InGa3N4 (space group P-4m2, no. 115) (+2.25% uniaxial strain parallel to [100]) was studied in SCAN0, where its computed E_gap equals 2.83 eV. As measured, InGa3N4 (alloy, P63mc) has a band gap of 2.55 eV (film, 105 nm, 295 K, optical transmission).
InAl3N4 (space group P3m1, no. 156) (+2.4% biaxial strain parallel to (0001)) was studied in HSEsol, where its computed E_gap equals 2.66 eV.